Na3InP2O8 (space group C2/m) by PBEsol (remark: without LO-TO splitting) => highest Γ-point phonon frequency 1141 cm^-1
BaPt2Au4 (space group I4/mmm) by PBEsol (remark: without LO-TO splitting) => highest Γ-point phonon frequency 168 cm^-1
Rh4NiPtAl6 (space group I4/mmm) by r²SCAN (remark: without LO-TO splitting) => highest Γ-point phonon frequency 377 cm^-1
RbKS (space group P4/nmm) by r²SCAN (remark: without LO-TO splitting) => highest Γ-point phonon frequency 202 cm^-1
B4PAs2Sb (space group R3m), -0.5% isotropic strain within the (11-20) plane by GFN1-xTB (tight binding) (remark: without LO-TO splitting) => highest Γ-point phonon frequency 781 cm^-1
Mg3TiRh4 (space group P4/mmm) by r²SCAN (remark: without LO-TO splitting) => highest Γ-point phonon frequency 347 cm^-1
CaCdAsH (space group P63mc), +0.5% uniaxial strain along [11-20] by r²SCAN+D3(BJ) (remark: without LO-TO splitting) => highest Γ-point phonon frequency 1381 cm^-1
GaAl2Sb3 (space group I-4m2), at p = 1.5 GPa by r²SCAN (remark: without LO-TO splitting) => highest Γ-point phonon frequency 349 cm^-1
MgZn4Se3Te2 (space group Cm), -2% isotropic strain within the (001) plane by PBEsol (remark: without LO-TO splitting) => highest Γ-point phonon frequency 300 cm^-1
RbAlPH (space group P63mc), -1.5% biaxial strain in the (0001) plane by LDA (remark: without LO-TO splitting) => highest Γ-point phonon frequency 1689 cm^-1
Mg2CdHgTe4 (space group I-4) by BEEF-vdW (remark: without LO-TO splitting) => highest Γ-point phonon frequency 244 cm^-1
PdAl5 (space group I4/mcm) by PET-MAD-S 1.6 (machine-learned potential) (remark: without LO-TO splitting) => highest Γ-point phonon frequency 434 cm^-1
GeSiO4 (space group Cmmm) by r²SCAN (remark: without LO-TO splitting) => highest Γ-point phonon frequency 906 cm^-1
Mg2YFe2 (space group I4/mmm) by MACE-MPA-0 (machine-learned potential) (remark: without LO-TO splitting) => highest Γ-point phonon frequency 285 cm^-1
Mg7Sn (space group Fm-3m) by LDA (remark: without LO-TO splitting) => highest Γ-point phonon frequency 261 cm^-1
Na2YBiO4 (space group P2/m), at 7.5 GPa by r²SCAN (remark: without LO-TO splitting) => highest Γ-point phonon frequency 510 cm^-1
cubic Nb3Sn, uniaxial strain ε = +1% along [111] by MACE-MPA-0 (machine-learned potential) (remark: without LO-TO splitting) => highest Γ-point phonon frequency 145 cm^-1
Zr5TaAu2 (space group P-4m2) by r²SCAN (remark: without LO-TO splitting) => highest Γ-point phonon frequency 258 cm^-1
HfZrSi2O8 (space group I-4), +2.4% isotropic strain within the (001) plane by r²SCAN (remark: without LO-TO splitting) => highest Γ-point phonon frequency 848 cm^-1 [measured: unstrained HfZrSi2O8 (alloy, I41/amd): highest zone-centre phonon = 1014 cm⁻¹ (Raman spectroscopy)]
antiperovskite Sr3PbO, (110)-plane biaxial strain: +2%, cell clamped out of plane by PBEsol (remark: without LO-TO splitting) => highest Γ-point phonon frequency 227 cm^-1
Mg2Pb5Se2Te5 (space group R3m) by SevenNet-0 (machine-learned potential) (remark: without LO-TO splitting) => highest Γ-point phonon frequency 240 cm^-1
ZnHg4Se5 (space group I-4) by r²SCAN (remark: without LO-TO splitting) => highest Γ-point phonon frequency 199 cm^-1
Ga2B4As3Bi3 (space group P3m1) by PBEsol (remark: without LO-TO splitting) => highest Γ-point phonon frequency 636 cm^-1
Mg3AgAl3Ge2 (space group P-62m) by PBEsol (remark: without LO-TO splitting) => highest Γ-point phonon frequency 309 cm^-1
MgZr3 (space group I4/mmm) by PBEsol (remark: without LO-TO splitting) => highest Γ-point phonon frequency 270 cm^-1
3R-MoS2, uniaxial strain ε = -1% along [1-100] by HSE06+D3 (remark: without LO-TO splitting) => highest Γ-point phonon frequency 497 cm^-1 [measured: unstrained MoS2 (P63/mmc): highest zone-centre phonon = 470 cm⁻¹ (300 K, infrared reflectivity)]
Rb2PtF4Cl2 (space group I4/mmm) by PET-MAD-S 1.6 (machine-learned potential) (remark: without LO-TO splitting) => highest Γ-point phonon frequency 560 cm^-1
Zr3N2 (space group R-3m) by r²SCAN (remark: without LO-TO splitting) => highest Γ-point phonon frequency 481 cm^-1
Ga2Te3 (space group R-3m), in the In2Te3 lattice by r²SCAN+rVV10 (remark: without LO-TO splitting) => highest Γ-point phonon frequency 167 cm^-1
PdAuAgGa (space group I-4m2) by PET-OMat-S (machine-learned potential) (remark: without LO-TO splitting) => highest Γ-point phonon frequency 167 cm^-1
Rh7Pt (space group Fm-3m) by PBEsol (remark: without LO-TO splitting) => highest Γ-point phonon frequency 246 cm^-1
Zr5Co4Cu (space group P4/mmm) by SG4 (remark: without LO-TO splitting) => highest Γ-point phonon frequency 235 cm^-1